rVV10 gives B6Nd (space group Pm-3m) an incompressibility of 175 GPa. In the lab, it shows a bulk modulus of 205 GPa (single crystal, 200 K, ultrasonic). r2SCAN predicts that perovskite F3KNi (space group Pm-3m) has an incompressibility of 91 GPa. In the lab, F3KNi (Pm-3m) shows a bulk modulus of 85.07 GPa (perovskite, 298 K, adiabatic, ultrasonic pulse). revPBE+D3 gives AsSe3Tl3 (space group R3m) an incompressibility of 24 GPa. OFR2 predicts that Nb2AlC MAX phase (space group P63/mmc) has an incompressibility of 186 GPa. When Nb2AlC (P63/mmc) is measured, the bulk modulus is 208 GPa (powder, synchrotron X-ray diffraction in diamond-anvil cell).